{"formula": "Ga2GeSe", "sg": "I-42d", "xc": "HSE06+D3", "V/N [A^3/atom]": 23.1}
{"formula": "CsGdMo2O8", "sg": "Pccm", "xc": "r2SCAN", "V/N [A^3/atom]": 16.5, "measured": "CsGdMo2O8 (P2/c): volume 16.25 Å³/atom (300 K, diffraction)"}
{"formula": "Y5NiS4", "sg": "C2/m", "xc": "r2SCAN+rVV10", "V/N [A^3/atom]": 21.2}
{"formula": "NaBiS2", "sg": "R-3m", "xc": "r2SCAN", "V/N [A^3/atom]": 23.9}
{"formula": "Sm2ZnGa3", "sg": "Fmmm", "xc": "r2SCAN", "V/N [A^3/atom]": 21.7}
{"formula": "Ca2(CN2)F2", "sg": "P-3m1", "xc": "HSE06", "V/N [A^3/atom]": 14.3}
{"formula": "GaZr6N3", "sg": "P2_1/m", "xc": "LDA", "V/N [A^3/atom]": 15.2}
{"formula": "Mg2CoTa2O8", "sg": "C2/c", "xc": "r2SCAN+U", "V/N [A^3/atom]": 12.3}
{"formula": "Mg8MnSc15O32", "sg": "C2/m", "xc": "PBE0", "V/N [A^3/atom]": 11.8}
{"formula": "half-Heusler LiBeSb", "xc": "HSE06+D3", "V/N [A^3/atom]": 15.6, "measured": "LiBeSb (P63mc): volume 16.78 Å³/atom (diffraction)"}
{"formula": "Y4Cu4W7O29(SeO3)", "sg": "P1", "xc": "HSE06", "V/N [A^3/atom]": 12.2}
{"formula": "orthorhombic Ca2Ge", "xc": "r2SCANh", "V/N [A^3/atom]": 27.8, "measured": "Ca2Ge (P63mc): volume 31.39 Å³/atom (diffraction)"}